VFe5Al2 [R-3m] was studied in MACE-MPA-0 (machine-learned potential), where its C44 equals 91.36 GPa, its polycrystalline Poisson's ratio ν (Hill average) equals 0.277, its longitudinal sound velocity vl (polycrystalline) equals 6.982 km s⁻¹, its transverse elastic wave velocity in the polycrystal equals 3.879 km s⁻¹ and its Debye temperature (elastic) equals 563.4 K.
Within optB88-vdW, HgGaSe2 [I4/mcm] is found to have a density of electronic states g(E) within roughly 0.2 eV on either side of the Fermi level of 0.414 states/eV per atom.
Ir3Co [I4/mmm] (-2% uniaxial strain along [001]) was studied in PBEsol, where its volume equals 13.1 Å³/atom.
Ta5Ag3 [Cmm2] was studied in PET-MAD-S 1.6 (machine-learned potential), where its volume equals 17.7 Å³/atom.
BaSiF6 [R-3] (on the lattice of SrSiF6) was studied in PBEsol, where its absorption edge at α = 10 μm⁻¹ equals 8.527 eV, its optical reflectivity at a wavelength of 589 nm equals 3.820 %, its RI at 589 nm equals 1.486, its k at 589 nm equals 0.000, its RI at 193 nm equals 1.597 and its k at 193 nm equals 0.000.
HfIrCu [Cmcm] was studied in r2SCAN+rVV10, where its density of electronic states g(E) within roughly 0.2 eV on either side of the Fermi level equals 0.560 states/eV per atom.
Within PBEsol, AgAlTiTe4 [I-4] is found to have a formation energy per atom of -0.29 eV atom⁻¹.
CaIn2GeO6 [R3] (R3 order with 60% unlike pairs) was studied in AM05 (remark: doubtful: it includes the strain energy of another functional's geometry), where its energy relative to the R-3 ordering with 40% unlike pairs equals 45.08 meV atom⁻¹.
Within SevenNet-0 (machine-learned potential), Mg2Ge2P3As [Pm] (-1% uniaxial strain along [001]) is found to have an E_strain of 0.305 meV atom⁻¹ and a uniaxial stress σ (positive in tension) of -0.419 GPa.
Within SCAN+rVV10, Mo4GaC2P [P-6m2] is found to have a density of electronic states g(E) within roughly 0.2 eV on either side of the Fermi level of 0.547 states/eV per atom.
Within PET-MAD-S 1.6 (machine-learned potential), CaSnTe2 [P4/mmm] is found to have a lowest ω_opt(Γ) (< 0 if imaginary) of -34.76 cm-1.
Ag3Cl5 [C2/m] (+3% uniaxial strain along [010]) was studied in PET-OMat-S (machine-learned potential), where its volume equals 27.7 Å³/atom.
Within PET-OMat-S (machine-learned potential), Ta2CrCo [P4/mmm] is found to have a volume of 14.5 Å³/atom.
Sr4Zr3O10 [I4/mmm] was studied in HSE06, where its lattice parameter a equals 4.136 angstrom, its cell length c equals 29.20 angstrom, its mass density equals 5.213 g/cm3, its average nearest-neighbour interatomic distance equals 2.205 angstrom, its minimum first-shell coordination distance d_min of Zr equals 2.066 angstrom and its longest Zr bond length in the first coordination shell equals 2.098 angstrom.
Within PBEsol, CuGaBr4 [I-4] is found to have a calculated lowest direct bandgap of 1.658 eV.
When unstrained C24H18N6 (P-1) is measured, the volume is 10.20 Å³/atom (298 K, diffraction). C24H18N6 [P-1] (+1.2% biaxial strain in the (010) plane) was studied in HSE06+D3, where its volume equals 10.1 Å³/atom.
Within PBEsol, Ca2AgPt3 [R-3m] is found to have a lowest ω_opt(Γ) (< 0 if imaginary) of 61.57 cm-1.
Ca2Ag8BiSb [P-4m2] (+4.5% shear strain between [100] and [001]) was studied in PBEsol, where its density of electronic states g(E) within roughly 0.4 eV on either side of the Fermi level equals 0.334 states/eV per atom, its E_strain equals 4.508 meV atom⁻¹ and its tangential stress equals 1.533 GPa.
Within PBEsol, Pd15AgSn4 [P4/mmm] is found to have a C33 of 220.8 GPa, a C44 of 74.94 GPa, a polycrystalline Poisson's ratio ν (Hill average) of 0.367, a longitudinal sound velocity vl (polycrystalline) of 4.617 km s⁻¹, a transverse elastic wave velocity in the polycrystal of 2.119 km s⁻¹ and a Debye temperature (elastic) of 284.7 K.
Within LDA, Li2SrGeS3Se [Cm] is found to have a calculated energy gap of 1.79 eV.
Within PET-OMat-S (machine-learned potential), SbNi8CuSn2 [P3m1] is found to have a lowest ω_opt(Γ) (< 0 if imaginary) of 45.85 cm-1.
Within PBEsol, Hf2Zr2CN3 [P3m1] is found to have a volume of 11.8 Å³/atom.
MoHf2Se3Te3 [P3m1] was studied in rev-vdW-DF2, where its formation energy per atom equals -0.82 eV atom⁻¹.
Ti7W6O30 [P3] was studied in r2SCAN+rVV10, where its density of electronic states g(E) within roughly 0.4 eV on either side of the Fermi level equals 0.272 states/eV per atom.
SiGe5O12 [Cm] (at 3 GPa) was studied in r2SCAN, where its volume equals 13.3 Å³/atom.
Within LDA, Cu2Pd2In3Sn [Pmm2] is found to have a density of electronic states g(E) within roughly 0.2 eV on either side of the Fermi level of 0.361 states/eV per atom.
Within PBEsol, Eu2YAl6Ge6 [P-31m] is found to have a mass density of 5.239 g/cm3, an average nearest-neighbour interatomic distance of 2.621 angstrom, a lattice parameter a of 7.299 angstrom, a cell length c of 6.805 angstrom and an average of the 6 shortest interatomic distances from the Y site of 2.986 angstrom.
Within SG4, Pb5Bi2OSe [P4/mmm] is found to have a density of electronic states g(E) within roughly 0.2 eV on either side of the Fermi level of 0.246 states/eV per atom, an arithmetic mean of the Voigt and Reuss shear moduli of 16.46 GPa, an E_VRH of 44.68 GPa, a C11 of 86.14 GPa, a C12 of 31.58 GPa and a C13 of 31.60 GPa.
NbVPd10 [C2/m] was studied in r2SCAN, where its calculated energy gap equals 0.00 eV.
CoAu3 [I4/mmm] was studied in HISS (remark: not the ground state), where its density of electronic states g(E) within roughly 0.2 eV on either side of the Fermi level equals 0.281 states/eV per atom, its spin polarization near EF equals -21.32 % and its largest atomic spin magnetic moment equals 2.632 μB.
Within r2SCAN, CdHg3S2Te2 [R3m] (-1% uniaxial strain along [1-100]) is found to have a lattice parameter a of 4.396 angstrom, a cell length c of 43.48 angstrom, a mass density of 7.022 g/cm3, an average nearest-neighbour interatomic distance of 2.657 angstrom, a minimum first-shell coordination distance d_min of Hg of 2.546 angstrom and a longest Hg bond length in the first coordination shell of 2.843 angstrom.
Within mBEEF, Al4SnSiTe2 [I-4] is found to have a direction-averaged hole mass mh (harmonic mean) of 0.261 m0.